Formula	Symmetry	Case	Functional	Result	experiment
Hf2 Mo1 N4 Zr1	P3m1	uniaxially strained by +0.8% along [11-20]	DFT (PBEsol)	unit cell dimension a 3.045 Å; lattice constant c 11.33 Å; mass density 10.90 g/cm³; ⟨dNN⟩ 2.234 Å; shortest N–X distance (X in the first shell) 2.203 Å; longest N bond length in the first coordination shell 2.334 Å	-
C1 In2 N1 Sc6	Fm-3m	-	DFT (PBE)	unit cell dimension a 9.021 Å; mass density 4.754 g/cm³; ⟨dNN⟩ 2.439 Å	-
monoclinic hafnia	P2_1/c	-1.2% isotropic strain within the (001) plane	DFT (PBEsol)	unit cell dimension a 5.017 Å; lattice parameter b 5.095 Å; lattice constant c 5.301 Å; mass density 10.46 g/cm³; ⟨dNN⟩ 2.048 Å; shortest O–X distance (X in the first shell) 2.014 Å	HfO2 (P21/c): a = 5.117, b = 5.175, c = 5.291 Å (on the paper's own axes); unstrained HfO2 (monoclinic, baddeleyite type, P21/c): density = 10.108 g/cm³ (298 K, X-ray density)
Al2 La1 O6 Y1	I-42m	16 GPa	DFT (PBEsol)	unit cell dimension a 5.139 Å; lattice constant c 7.419 Å; mass density 6.403 g/cm³; ⟨dNN⟩ 1.956 Å; shortest Y–X distance (X in the first shell) 2.285 Å; longest Y bond length in the first coordination shell 2.285 Å	-
Co5 Cu1	P-62m	uniaxially strained by +1.2% along [1-100]	DFT (PBEsol)	unit cell dimension a 4.297 Å; lattice constant c 3.992 Å; mass density 9.397 g/cm³; ⟨dNN⟩ 2.450 Å; shortest Cu–X distance (X in the first shell) 2.460 Å; longest Cu bond length in the first coordination shell 2.490 Å	-
As1 Cd2 I1	R-3m	-2% isotropic strain within the (10-10) plane	DFT (PBEsol)	unit cell dimension a 4.185 Å; lattice constant c 20.59 Å; mass density 6.950 g/cm³; ⟨dNN⟩ 2.834 Å; shortest I–X distance (X in the first shell) 3.146 Å; longest I bond length in the first coordination shell 3.261 Å	-
Ge6 Si3 Sn5	R3m	-	DFT (PBEsol)	unit cell dimension a 4.201 Å; lattice constant c 71.97 Å; mass density 5.043 g/cm³; ⟨dNN⟩ 2.513 Å; shortest Sn–X distance (X in the first shell) 2.579 Å; longest Sn bond length in the first coordination shell 2.826 Å	-
Cu3PSb	P3m1	at 2 GPa	DFT (PBEsol)	unit cell dimension a 3.690 Å; lattice constant c 6.613 Å; mass density 7.313 g/cm³; ⟨dNN⟩ 2.363 Å; avg. 1NN shell distance (Cu site) 2.478 Å	-
Sn2HfGeN4	Cm	-	DFT (PBEsol)	unit cell dimension a 9.404 Å; lattice parameter b 5.808 Å; lattice constant c 5.292 Å; mass density 7.448 g/cm³; ⟨dNN⟩ 1.982 Å; β (conventional cell) 122.9 °	-
Ru3IrO8	Cmmm	-1% biaxial strain in the (010) plane	DFT (r2SCAN)	unit cell dimension a 6.376 Å; lattice parameter b 6.283 Å; lattice constant c 6.201 Å; mass density 8.334 g/cm³; ⟨dNN⟩ 1.936 Å; shortest O–X distance (X in the first shell) 1.920 Å	-
B4 Gd2 Ir1 Rh4	Fmmm	-	PBE+U	unit cell dimension a 5.466 Å; lattice parameter b 9.841 Å; lattice constant c 11.36 Å	-
Co1 Cu1 Mg14 O16	P4/mmm	-3% isotropic strain within the (001) plane	DFT (PBEsol)	unit cell dimension a 8.185 Å; lattice constant c 4.271 Å; mass density 4.172 g/cm³; ⟨dNN⟩ 2.033 Å; shortest Co–X distance (X in the first shell) 2.034 Å; longest Co bond length in the first coordination shell 2.135 Å	-
Fe1 Ni2 Pt1	R-3m	-	DFT (PBEsol)	unit cell dimension a 2.607 Å; lattice constant c 24.64 Å; mass density 12.65 g/cm³; ⟨dNN⟩ 2.484 Å; shortest Ni–X distance (X in the first shell) 2.443 Å; longest Ni bond length in the first coordination shell 2.651 Å	-
S4 Se1 Zn5	R3m	-	DFT (PBEsol)	unit cell dimension a 3.824 Å; lattice constant c 46.97 Å; mass density 4.472 g/cm³; ⟨dNN⟩ 2.330 Å; shortest Zn–X distance (X in the first shell) 2.315 Å; longest Zn bond length in the first coordination shell 2.437 Å	-
Al4Hf2C5	R-3m	-	DFT (PBEsol)	unit cell dimension a 3.311 Å; lattice constant c 40.68 Å; mass density 6.773 g/cm³; ⟨dNN⟩ 2.076 Å	-
Nb1 O8 Ru1 W2	Cmmm	3 GPa	DFT (PBEsol)	unit cell dimension a 6.838 Å; lattice parameter b 6.885 Å; lattice constant c 5.563 Å; mass density 8.745 g/cm³; ⟨dNN⟩ 1.966 Å; shortest Ru–X distance (X in the first shell) 1.936 Å	-
Mo1 Te4 V1	P-6m2	+1.5% isotropic strain within the (0001) plane	rev-vdW-DF2	unit cell dimension a 3.612 Å; lattice constant c 13.60 Å; mass density 7.101 g/cm³; ⟨dNN⟩ 2.727 Å; shortest Te–X distance (X in the first shell) 2.708 Å; longest Te bond length in the first coordination shell 2.745 Å	-
Se1 Te1 Zn2	P3m1	2 GPa	DFT (PBEsol)	unit cell dimension a 4.087 Å; lattice constant c 6.729 Å; mass density 5.753 g/cm³; ⟨dNN⟩ 2.465 Å; shortest Zn–X distance (X in the first shell) 2.417 Å; longest Zn bond length in the first coordination shell 2.601 Å	-
platinum(IV) sulfide (PtS2)	P-3m1	-	PBE+D3(BJ)	unit cell dimension a 3.584 Å; lattice constant c 4.639 Å; mass density 8.340 g/cm³; ⟨dNN⟩ 2.396 Å	a = 3.54, c = 5.02 Å (CdI2 type (C6)), density = 7.66 g/cm³ (hexagonal, powder)
Al2 Mo1 N4 W1	P3m1	-	DFT (PBEsol)	unit cell dimension a 2.977 Å; lattice constant c 23.00 Å; mass density 7.334 g/cm³; ⟨dNN⟩ 1.898 Å	-
Mg4ZrN4	P-43m	-	DFT (PBEsol)	unit cell dimension a 4.906 Å; mass density 3.438 g/cm³; ⟨dNN⟩ 2.105 Å	-
gold dioxide (AuO2)	Fmmm	-3% isotropic strain within the (001) plane	r2SCAN+rVV10	unit cell dimension a 2.939 Å; lattice parameter b 6.323 Å; lattice constant c 9.788 Å; mass density 8.360 g/cm³; ⟨dNN⟩ 1.947 Å; shortest O–X distance (X in the first shell) 1.947 Å	-
ZrAgTeSe	R3m	at 8 GPa	DFT (PBEsol)	unit cell dimension a 3.625 Å; lattice constant c 21.95 Å; mass density 8.091 g/cm³; ⟨dNN⟩ 2.731 Å; shortest Te–X distance (X in the first shell) 2.851 Å; longest Te bond length in the first coordination shell 2.872 Å	-
orthorhombic nickel germanide	Pnma	-1% isotropic strain within the (001) plane	DFT (PBE)	unit cell dimension a 5.347 Å; lattice parameter b 3.444 Å; lattice constant c 5.908 Å; mass density 8.018 g/cm³; ⟨dNN⟩ 2.349 Å; shortest Ni–X distance (X in the first shell) 2.349 Å	NiGe (Pnma): a = 5.4, b = 3.45, c = 5.85 Å (powder, X-ray diffraction, on the paper's own axes)